Computed values

BaReO3 (space group P63mc), (0001) in-plane biaxial strain of +2%, no out-of-plane cell relaxation | GGA-PBEsol | theoretical electronic band gap 0.00 eV
TiZrCN (space group P4/mmm), +3% [100] uniaxial strain, lateral dimensions fixed | r²SCAN | theoretical electronic band gap 0.00 eV
ZrSSe, two-dimensional crystal | GGA-PBE | theoretical electronic band gap 0.82 eV
defect chalcopyrite CdGa2Se4, biaxially strained by +1.5% in the (001) plane | GGA-PBEsol | theoretical electronic band gap 1.37 eV [experiment: unstrained CdGa2Se4 (I-4): band gap = 2.43 eV]
NbVGa6 (space group C2/m) | WC | theoretical electronic band gap 0.00 eV
W2Se3S (space group Cm), biaxially strained by -1.5% in the (100) plane | GW (G0W0@PBE) | theoretical electronic band gap 1.26 eV
CaCu2O2 (space group I41/amd) | PBE+D3(BJ)+U | theoretical electronic band gap 2.20 eV
β-Ge3N4 | WC | theoretical electronic band gap 1.88 eV
trigonal Te (space group P3121) | PBE+D3 (remark: doubtful: the gap is so narrow that the bands may be crossed or inverted) | theoretical electronic band gap 0.11 eV [experiment: band gap = 0.33 eV (0 K)]
Ga2Al2SnO8 (space group C2/m) | HSE06@PBE | theoretical electronic band gap 4.54 eV
Sr2HfRuO6 (space group C2/m), biaxially strained by +1% in the (100) plane | GGA-PBEsol | theoretical electronic band gap 0.00 eV
BAlN2 (space group P-4m2) | GW (G0W0@PBE) | theoretical electronic band gap 4.51 eV
GaAlBAs3 (space group P3m1) | PBEsol0 | theoretical electronic band gap 1.32 eV
MgSnO2 (space group P4mm) | DFT-LDA | theoretical electronic band gap 1.40 eV
LaYSe3 (space group P3m1), lattice parameters set to LaYS3 values | GW (G0W0@PBE) | theoretical electronic band gap 1.96 eV
PtNi3SiGe3 (space group Pm), biaxially strained by +0.8% in the (001) plane | GGA-PBEsol | theoretical electronic band gap 0.00 eV